According to HSEsol, the (010) facet of Sc₆GeTe₅ (space group No. 12) (6.1-Å-thick slab) has a work function of 3.25 eV.
At the rev-vdW-DF2 level, Sb_{Te} (next to 4 Cd) in PbCd₃Se₂Te₂ (space group No. 8) (1-in-8 replacement) (remark: doubtful: it includes the strain energy of another functional's geometry) shows a substitution energy of 1.32 eV.
At the r2SCAN level, V_{La}⁰ in LaGaSe₂ (space group No. 26) (cell size N_atoms = 32) shows a mean outward shift of the defect site's first shell of neighbours of 0.034 Å and a largest shift of a host atom of 0.269 Å.
According to HSE06, the (100) facet of MnPdNiGa (space group No. 119) (7.6-Å-thick slab) has a net magnetic moment of 1.25 μB/atom.
According to LDA, V_{I}⁰ (next to 3 Sr) in a sheet of Sr₂CaI₆ (cell size N_atoms = 45) (remark: doubtful) has a work function of 3.33 eV.
At the r2SCAN level, V_{N}⁰ (site 2 of 2) in TaWN (space group No. 157) (cell size N_atoms = 27) shows a density of states within about 0.4 eV of the Fermi level of 0.495 states/eV per atom.
According to HSE06, Pd_{Zn} in sanmartinite (ZnWO₄) (1-in-4 replacement) has a calculated widest gap near the Fermi level of 2.348 eV, a calculated gap between filled and empty levels of 2.348 eV, a net spin moment of the cell of 2 μB and a largest spin moment on one atom of 1.428 μB.
At the HISS level, the (100) facet of In₄AlSb₅ (space group No. 119) (9.1-Å-thick slab) shows an electron affinity of 3.70 eV.
At the r2SCAN+rVV10 level, K₂NaLiAg₄I₈ (space group No. 16) shows a mean electron effective mass of 0.46 m_e.
At the MS-B86bl level, In_{Pd} in Rh₇Pd (space group No. 225) (1-in-4 replacement) shows a density of states within about 0.4 eV of the Fermi level of 1.393 states/eV per atom.
According to vdW-DF-C09, Co₄Pt₄Ni (space group No. 139) (remark: doubtful: it includes the strain energy of another functional's geometry) has a formation energy of -0.04 eV/atom.
According to PBEsol, La₃RhZn₃SnGe (space group No. 174) has a formation energy of -0.64 eV/atom.
According to HSE06+D3(BJ), a neutral Bi-on-Te antisite (next to 2 Bi and 1 Sb) in Bi5SbS4Te5 (space group P1) (30-atom cell, from the pure elements) (remark: doubtful: it includes the strain energy of another functional's geometry) has a formation energy of 0.68 eV.
According to SOGGA, LaIrRhO₆ (space group No. 149) (remark: not the ground state) has a net magnetic moment of 0.30 μB/atom.
At the r2SCAN level, Ge_{Ga} in GaAl₃N₄ (space group No. 9) (1-in-4 replacement) shows a calculated widest gap near the Fermi level of 3.647 eV and a calculated gap between filled and empty levels of 0.000 eV. In the lab, Al0.75Ga0.25N (alloy, wurtzite, P63mc) shows a band gap of 5.25 eV (film, 300 K, deep-UV photoluminescence).
According to TPSS, V_{Sc}⁰ in ScTaCr₄ (space group No. 216) (pure-element reservoirs, 24-atom supercell) (remark: doubtful: it includes the strain energy of another functional's geometry) has a formation energy of 5.32 eV.
According to HLE17, Zr_{Ti} (site 2 of 3) in Ti₇VC₄ (space group No. 160) (doped with 7.14% zirconium) has a density of states within about 0.4 eV of the Fermi level of 0.782 states/eV per atom.
At the PET-OMat-S (machine-learned potential) level, Si_{B} in Al₂BAs₃ (space group No. 119) (1-in-5 replacement) shows a substitution energy of -0.76 eV.
At the HSE06 level, a neutral Br-on-Mn antisite in RbMnCl2Br (space group I4/mcm) (40-atom cell, from the pure elements) (remark: doubtful: it includes the strain energy of another functional's geometry) shows a formation energy of 6.70 eV.
At the rev-vdW-DF2 level, the (100) surface of SrMgPtGa2 (space group Imm2) (8.7 Å film) shows a density of states within about 0.2 eV of the Fermi level of 0.667 states/eV per atom.
According to r2SCAN+SOC, the (100) facet of CaSc₂Pd₂ (space group No. 127) (3.9-Å-thick slab) has a density of states within about 0.2 eV of the Fermi level of 1.045 states/eV per atom.
At the DSH level, Cl substituting for O in Sr3ScCrO6 (space group R-3c) (1 in 24) (remark: not the ground state) shows a calculated widest gap near the Fermi level of 4.527 eV, a calculated gap between filled and empty levels of 1.119 eV, a net spin moment of the cell of 11 μB and a largest spin moment on one atom of 2.646 μB.
According to LDA, Ti₂IrSi₂ (space group No. 12) has a density of states within about 0.4 eV of the Fermi level of 0.651 states/eV per atom.
At the EAM (force field) level, Ta₂Mo₉ (space group No. 2) shows a bulk modulus of 249 GPa.
According to r2SCAN, Cs₂Ca₂PSb (space group No. 99) has a calculated band gap of 2.00 eV.
At the r2SCAN level, Ni_{Pt} in PtAuAgZn (space group No. 99) (1-in-8 replacement) shows a density of states within about 0.4 eV of the Fermi level of 0.288 states/eV per atom.
According to WC, the (100) facet of Cu₂MnSiS₄ (space group No. 121) (5.3-Å-thick slab) has a largest spin moment on one atom of 3.898 μB.
According to HSE06, the (010) facet of Cs₂AgVS₄ (space group No. 70) (10.5-Å-thick slab) has a surface energy of 0.21 J/m2.
At the r2SCAN+SOC level, In substituting for Pd in CaPt3PdB (space group P6/mmm) (1 in 6) shows a density of states within about 0.4 eV of the Fermi level of 0.357 states/eV per atom.
According to r2SCAN+D3(BJ), a neutral Mo-on-Ti antisite in TiMo3S6Se2 (space group Pmm2) (48-atom cell, from the pure elements) has a formation energy of 0.70 eV.
At the r2SCAN+SOC level, a neutral Mg vacancy in MgSc2Ge2 (space group P4/mbm) (30-atom cell, from the pure elements) (remark: doubtful: it includes the strain energy of another functional's geometry) shows a formation energy of 1.90 eV.
At the r2SCAN+rVV10 level, the (001) facet of PtNi₂ (space group No. 63) (9.2-Å-thick slab) shows a density of states within about 0.2 eV of the Fermi level of 1.112 states/eV per atom, a spin polarisation near the Fermi level of -71.12 % and a largest spin moment on one atom of 1.015 μB.